## YFe₂Ge₂ (I4/mmm)
r²SCAN results
E_form: -0.48 eV per atom

## BiMg₂VO₆ (Pnma)
r²SCAN results
E_form: -2.50 eV per atom

## Ca₂NiAl₄Sn₂ (I4/mmm)
r²SCAN results
E_form: -0.50 eV per atom

## LiGd2RuO6 (P21/c)
r²SCAN results
E_form: -2.68 eV per atom

## SrGaTaO₅ (C2/c)
r²SCAN results
E_form: -2.95 eV per atom

## B32 LiGa
r²SCAN results
E_form: -0.36 eV per atom
measured: formation enthalpy = -69 kJ/mol (by direct reaction calorimetry)

## ZrSb (Cmcm)
r²SCAN results
E_form: -0.81 eV per atom

## Zr3SnC (Cmcm)
r2SCAN+rVV10 results
E_form: -0.82 eV per atom

## HfWN₂ (Pnma)
r²SCAN results
E_form: -1.15 eV per atom

## LiU3O8 (Amm2)
HSE06 results
E_form: -3.42 eV per atom

## Tl₂ZnSnS₄ (I4̄2m)
r2SCAN+rVV10 results
E_form: -0.60 eV per atom

## Sc₈CoNi₂ (C2/m)
r²SCAN results
E_form: -0.24 eV per atom